Simulation summary

compound; symmetry; system; functional; remark; result; experiment
Ni5SiAs; P4/mmm; uniaxial [001] strain of +1%, laterally clamped; PET-OMat-S (machine-learned potential); -; lowest optical phonon at the zone centre (negative if imaginary) 135.3 cm⁻¹; -
MgY3O; Pm-3m; -; PBEsol; -; "lowest optical phonon at the zone centre (negative if imaginary) 128.5 cm⁻¹; electron-phonon coupling constant λ 0.286; electrons' mean free path at 300 K 6.605 nm"; -
Ga2AlInAs3Sb; Cm; -; PET-OMat-S (machine-learned potential); -; lowest optical phonon at the zone centre (negative if imaginary) 60.61 cm⁻¹; -
AlB3P2As2; P3m1; -; SevenNet-l3i5 (machine-learned potential); doubtful: it relaxed to a cell whose proportions differ from the given one's by over 8%; lowest optical phonon at the zone centre (negative if imaginary) 61.74 cm⁻¹; -
GeBi2Te4; R-3m; -; LDA; -; lowest optical phonon at the zone centre (negative if imaginary) 33.42 cm⁻¹; -
Ba2BiSbO6; R-3; +1% biaxial strain in the (0001) plane; PBEsol; -; "lowest optical phonon at the zone centre (negative if imaginary) 50.34 cm⁻¹; mean electronic relative permittivity 5.548; long-wavelength refractive index (mean over directions) 2.355; birefringence (extraordinary less ordinary index) -0.074"; -
Cd2Sn2AsSb3; C2; uniaxial [100] strain of +3%, laterally clamped; PBEsol; -; lowest optical phonon at the zone centre (negative if imaginary) 36.36 cm⁻¹; -
Pt6SnPb5; R32; biaxial ε_∥ = -2.25%, (0001) plane; PET-MAD-S 1.6 (machine-learned potential); -; lowest optical phonon at the zone centre (negative if imaginary) 55.80 cm⁻¹; -
VMo2TaS8; Pmm2; +3% shear, axes [010] and [100]; rVV10; -; lowest optical phonon at the zone centre (negative if imaginary) 22.22 cm⁻¹; -
hcp Mn; P63/mmc; -; r2SCAN; -; lowest optical phonon at the zone centre (negative if imaginary) -105.6 cm⁻¹; -
Na2OsZnC6N6; Fm-3m; -; MACE-MPA-0 (machine-learned potential); -; lowest optical phonon at the zone centre (negative if imaginary) -70.37 cm⁻¹; -
Zn2Cd3SSe4; Imm2; -; PET-OMat-S (machine-learned potential); -; lowest optical phonon at the zone centre (negative if imaginary) 37.45 cm⁻¹; -
Sr2Pd3Ge; R-3m; -; HSEsol; -; lowest optical phonon at the zone centre (negative if imaginary) 82.37 cm⁻¹; -
AgTaNbMo3; Cmm2; -; PET-MAD-S 1.6 (machine-learned potential); -; lowest optical phonon at the zone centre (negative if imaginary) 35.92 cm⁻¹; -
BaNiO2; Cmcm; +1.2% shear, axes [001] and [010]; HSE06; -; lowest optical phonon at the zone centre (negative if imaginary) -25.34 cm⁻¹; -
8H-carborundum; -; -1.5% [0001] uniaxial strain; r2SCAN; -; "lowest optical phonon at the zone centre (negative if imaginary) 116.1 cm⁻¹; mean lattice thermal conductivity at 300 K 371.4 W/(m K); lattice thermal conductivity across the c axis at 300 K 419.9 W/(m K); lattice thermal conductivity along the c axis at 300 K 274.4 W/(m K); mean lattice thermal conductivity at 300 K with a single isotope of each element 423.1 W/(m K)"; "unstrained SiC (4H, P63mc): thermal conductivity = 345 W/(m K) (single crystal, along c, 300 K, semi-insulating); unstrained SiC (6H, P63mc): thermal conductivity = 4.9 W/(cm K) (300 K); unstrained SiC (α, P63mc): thermal conductivity = 490 W/(m K) (in the basal plane)"
HfTaPt10; C2/m; -; PBEsol; -; lowest optical phonon at the zone centre (negative if imaginary) 73.92 cm⁻¹; -
SrAlAgSn2; I-4m2; -; PBEsol; -; lowest optical phonon at the zone centre (negative if imaginary) -75.84 cm⁻¹; -
L21 ZrPd2In; -; -; r2SCAN; -; lowest optical phonon at the zone centre (negative if imaginary) 79.28 cm⁻¹; -
BaCaBeSb2; Cmc2_1; biaxial ε_∥ = -1.6%, (100) plane; PBEsol; -; lowest optical phonon at the zone centre (negative if imaginary) 54.18 cm⁻¹; -
Ag2SiS3; Cc; -3% [010] uniaxial strain; r2SCAN; -; "lowest optical phonon at the zone centre (negative if imaginary) 26.08 cm⁻¹; mean electronic relative permittivity 6.290; long-wavelength refractive index (mean over directions) 2.508"; -
BaHBrCl; Pm; -; HISS+SOC; -; lowest optical phonon at the zone centre (negative if imaginary) 47.32 cm⁻¹; -
CuAlTe2; P-4m2; -; PBEsol; -; "lowest optical phonon at the zone centre (negative if imaginary) 56.70 cm⁻¹; mean lattice thermal conductivity at 300 K 14.43 W/(m K); lattice thermal conductivity across the c axis at 300 K 14.95 W/(m K); lattice thermal conductivity along the c axis at 300 K 13.38 W/(m K); mean lattice thermal conductivity at 300 K with a single isotope of each element 14.89 W/(m K)"; "CuAlTe2 (I-42d): thermal conductivity = 5.6 W/(m K) (300 K, less the electrons' part); CuAlTe2 (chalcopyrite, I-42d): thermal conductivity = 0.0325 W/(cm K)"
NaBaLaCl6; P3; using the NaBaLaBr6 cell parameters; MACE-MPA-0 (machine-learned potential); -; lowest optical phonon at the zone centre (negative if imaginary) 31.52 cm⁻¹; -